hexagonal La2NF2Br in P-6m2 by PBEsol -> ΔH_f -3.02 eV atom⁻¹
Ag2BiPO6 in R3 by MACE-MPA-0 (machine-learned potential) -> elastic stiffness constant C11 124.0 GPa, elastic stiffness constant C12 57.28 GPa, elastic stiffness constant C13 47.06 GPa, elastic stiffness constant C33 71.60 GPa, elastic stiffness constant C44 -6.07 GPa
Ag in Fm-3m, at 4 GPa by PBEsol -> density of states within about 0.2 eV of the Fermi energy 0.257 states/eV per atom, average Fermi velocity 14.36 10⁵ m/s, melting temperature T_m 1411 K [measured: Ag (fcc, Fm-3m) at ambient pressure: melting point = 960 °C]
orthorhombic TiBi2S6 (titanium bismuth sulfide) in Fdd2, +0.75% biaxial strain in the (001) plane by PBE -> lattice parameter a 7.427 angstrom, cell length b 17.12 angstrom, unit cell dimension c 20.52 angstrom, density 3.353 g/cm3, mean distance to the closest neighbouring atom 2.250 angstrom, shortest bond length from Bi to its first coordination sphere 2.509 angstrom
rhombohedral Sb2Se2Te in R-3m, +2% biaxial strain in the (0001) plane by PBE+D3 -> volume 29.4 Å³ per atom [measured: unstrained Sb2Se2Te (R3m): volume = 28.79 Å³/atom (diffraction)]
rock-salt LaS in Fm-3m by PBEsol -> elastic stiffness constant C44 23.22 GPa, polycrystalline Poisson's ratio ν (Hill average) 0.292, longitudinal wave velocity of the polycrystalline aggregate 5.057 km s⁻¹, shear sound speed (polycrystalline) 2.740 km s⁻¹, elastic Debye temperature θ_D 313.7 K [measured: Debye temperature = 276 K (calorimetric, low-temperature specific heat)]
CrNbTe4 in Cmmm by MACE-MPA-0 (machine-learned potential) -> ΔH_f -0.18 eV atom⁻¹
orthorhombic TbIrSi2 (terbium iridium silicide) in Immm, -3% uniaxial strain along [100] by PET-OMat-S (machine-learned potential) -> strain-induced change in total energy 8.538 meV/atom, longitudinal stress in uniaxial tension (+) or compression (−) -4.895 GPa
orthorhombic NaCdSb (sodium cadmium antimonide) in Pnma, +1.2% biaxial strain in the (100) plane by r2SCAN -> strain-induced change in total energy 2.045 meV/atom, average in-plane normal stress (+ tensile, − compressive) 0.996 GPa
rhombohedral ordered Sn0.25Si0.75 in R-3m, on the lattice of GeSi3 by MACE-MPA-0 (machine-learned potential) -> elastic stiffness constant C44 17.44 GPa, polycrystalline Poisson's ratio ν (Hill average) 0.412, longitudinal wave velocity of the polycrystalline aggregate 6.077 km s⁻¹, shear sound speed (polycrystalline) 2.351 km s⁻¹, elastic Debye temperature θ_D 287.4 K
cubic Ag-Cu-Co-Sn compound AgCuCoSn in F-43m by SevenNet-0 (machine-learned potential) -> volume 15.5 Å³ per atom
monoclinic NbW3S8 (niobium tungsten sulfide) in Cm, -2% uniaxial strain along [010] by r²SCAN+D3(BJ) -> lattice parameter a 11.20 angstrom, cell length b 6.312 angstrom, unit cell dimension c 6.328 angstrom, density 6.985 g/cm3, mean distance to the closest neighbouring atom 2.400 angstrom, shortest bond length from W to its first coordination sphere 2.395 angstrom
trigonal Cd2Zn2S3Se in P3m1, +3% biaxial strain in the (0001) plane by PET-OMAD-S (machine-learned potential) -> lowest optical-branch frequency at the BZ center (negative for an imaginary mode) 31.53 cm^-1
monoclinic ordered In0.75Ga0.25N in Pm, +1.5% biaxial strain in the (001) plane by CHGNet 0.3.0+D3(BJ) (machine-learned potential) -> volume 14.7 Å³ per atom
tetragonal LaCuOSe in P4/nmm, -1% biaxial strain in the (110) plane by PBE (remark: doubtful) -> average in-plane normal stress (+ tensile, − compressive) -1.312 GPa
monoclinic Pd-Fe compound Pd3Fe in C2/m, on the lattice of Ni3Fe by PBE -> magnetization M 0.92 μ_B/atom [measured: unstrained Pd3Fe (Cu3Au type, Pm-3m): saturation moment per atom = 1 μB (approximate value)]
monoclinic SrCu2N2 (strontium copper nitride) in P2/m by PBEsol -> density of states within about 0.2 eV of the Fermi energy 0.698 states/eV per atom
ZrHfN2 in P4/mmm by WC -> density of states within about 0.2 eV of the Fermi energy 0.318 states/eV per atom, average Fermi velocity 9.874 10⁵ m/s
ZnTe in P63mc, +1% uniaxial strain along [0001] by Stillinger-Weber (force field) -> volume 28.5 Å³ per atom [measured: unstrained ZnTe (F-43m): volume = 28.08 Å³/atom (diffraction)]
Ga3Li in Pm-3m, -2.4% biaxial strain in the (111) plane, other dimensions held by PBE -> lowest optical-branch frequency at the BZ center (negative for an imaginary mode) 96.16 cm^-1
4H-ZnS in P63mc, started as P63mc by PBEsol -> volume 19.2 Å³ per atom [measured: volume = 19.81 Å³/atom (4-layer polytype, diffraction)]
hexagonal SbVS4 in P63/mmc, spins ferromagnetic by vdW-DF-cx -> magnetization M 0.15 μ_B/atom
trigonal Si6O in P-31c, on the lattice of Ge6O by PBEsol -> density of states within about 0.4 eV of the Fermi energy 0.439 states/eV per atom
cubic Mn-Pt compound MnPt3 in Pm-3m, on the lattice of MnNi3 by PET-OMat-S (machine-learned potential) -> arithmetic mean of the Voigt and Reuss shear moduli 285.1 GPa, polycrystalline Young's modulus (Hill) 770.9 GPa, elastic stiffness constant C11 1098 GPa, elastic stiffness constant C12 750.5 GPa, elastic stiffness constant C44 397.5 GPa, polycrystalline Poisson's ratio ν (Hill average) 0.352